- GaSb$_3$SeTe$_5$ (Imm2, no. 44), uniaxial strain ε = +1% along [010]: CHGNet 0.3.0 (machine-learned potential) mean atomic volume 31.0 A^3/atom
- scandium niobate (Pmn2$_1$, no. 31), lattice parameters set to YNbO$_4$ values: LAK theoretical band-gap energy 3.30 eV [lab value: unstrained ScNbO4 (monoclinic wolframite-type, P2/c): band gap = 4.8 eV (powder, UV-vis diffuse reflectance)]
- In2Al3P2As3 (Cm): DFT (PBE) a-axis length 13.62 Å, unit-cell parameter b 4.109 Å, lattice constant c 10.09 Å, crystallographic density D$_x$ 4.039 g/cm^3, ⟨d$_{NN}$⟩ 2.452 Å, conventional-cell β 119.6 degrees
- HfVW (Imma, no. 74): DFT (PBE) mean atomic volume 17.3 A^3/atom